First-principles data

At the DFT-LDA level, hexagonal MoP (remark: without LO-TO splitting) shows an ω_max(Γ) of 417 cm^-1. In experiments on it, the highest zone-centre phonon is 409 cm⁻¹ (single crystal, Raman at room temperature). According to vdW-DF-cx, Cu1 Li2 Sb1 (Fm-3m, no. 225) (remark: without LO-TO splitting) has an ω_max(Γ) of 378 cm^-1. At the PET-OMat-S (machine-learned potential) level, RuCu4 (R-3m) (remark: without LO-TO splitting) shows an ω_max(Γ) of 240 cm^-1. According to DFT (PBE), As1 Li1 Mg1 (F-43m, no. 216) (remark: without LO-TO splitting) has an ω_max(Γ) of 312 cm^-1. At the DFT (PBE) level, S1 Se1 Zn2 (P3m1, no. 156) (at 1 GPa) (remark: without LO-TO splitting) shows an ω_max(Γ) of 321 cm^-1. At the PET-OMAD-S (machine-learned potential) level, ScTaGa2 (Pmm2) (remark: without LO-TO splitting) shows an ω_max(Γ) of 265 cm^-1. At the DFT (PBE) level, nitratine (NaNO3) (remark: without LO-TO splitting) shows an ω_max(Γ) of 1369 cm^-1. As measured, NaNO3 (R-3c) has a highest zone-centre phonon of 1384 cm⁻¹ (powder, film, micro-Raman). According to EDIP (force field), 4H-SiC (P63mc, no. 186) (+2.4% biaxial strain in the (0001) plane) (remark: without LO-TO splitting) has an ω_max(Γ) of 1087 cm^-1. Experiment gives unstrained SiC (3-layer polytype, F-43m) a highest zone-centre phonon of 795 cm⁻¹ (Raman). At the r2SCAN meta-GGA level, SnSi3 (P3m1) (+2.4% uniaxial strain along [1-100]) (remark: without LO-TO splitting) shows an ω_max(Γ) of 463 cm^-1. At the SevenNet-0 (machine-learned potential) level, Rb4ZrPtBr12 (P-3m1) (remark: without LO-TO splitting) shows an ω_max(Γ) of 200 cm^-1. At the DFT (PBEsol) level, Cd1 K1 Sb1 (P4/nmm, no. 129) (+1.5% uniaxial strain along [110]) (remark: without LO-TO splitting) shows an ω_max(Γ) of 142 cm^-1. At the MACE-MPA-0 (machine-learned potential) level, Cu2 S1 Se1 (P-6m2, no. 187) (remark: without LO-TO splitting) shows an ω_max(Γ) of 194 cm^-1. At the Stillinger-Weber (force field) level, Hg1 S2 Se2 Zn3 (Cm, no. 8) (remark: without LO-TO splitting) shows an ω_max(Γ) of 440 cm^-1. At the PET-OMat-S (machine-learned potential) level, Al3 Cd1 Ni12 (P4/mmm, no. 123) (remark: without LO-TO splitting) shows an ω_max(Γ) of 329 cm^-1. According to DFT (PBE), Ge1 Si1 (Pmma, no. 51) (-2.4% uniaxial strain along [001]) (remark: without LO-TO splitting) has an ω_max(Γ) of 472 cm^-1. When Si0.5Ge0.5 (diamond-type random alloy, Fd-3m) is measured, the highest zone-centre phonon is 490 cm⁻¹ (film, 300 K, Raman scattering). At the PET-OMAD-S (machine-learned potential) level, N4 Sn3 (P63, no. 173) (remark: without LO-TO splitting) shows an ω_max(Γ) of 754 cm^-1.